DFT results

Q: What does PET-OMat-S+D3(BJ) (machine-learned potential) give for neutral V_As (site 4 of 4) in AlGa5As6 (space group R3) (24 atoms per supercell, pure elements as reference)?
A: The formation energy is 3.07 eV.

Experimentally, Fe (Im-3m) has a = 2.87 Å (approximate) and a density of 7897 kg/m³ (293 K, pure).
Q: What does GGA-PBE give for bcc iron?
A: The lattice constant a is 2.831 Å, the density is 8.173 g/cm³, the mean distance to the nearest neighbour is 2.452 Å and the mean distance from Fe to its 8 nearest neighbours is 2.452 Å.

Experiment gives SnSSe (alloy, P-3m1) a band gap of 1.59 eV (nanostructure, diffuse reflectance).
Task: estimate the HSE06 hybrid DFT result for Janus SnSSe (space group P3m1) (+0.75% biaxial strain in the (0001) plane).
Answer: computed widest gap near the Fermi level 1.429 eV and computed gap between filled and empty levels 1.429 eV

Task: estimate the mBJ result for Rb2KB2Ta3O12 (space group Amm2) (remark: doubtful).
Answer: hole mass (harmonic mean over directions) 3.572 m_e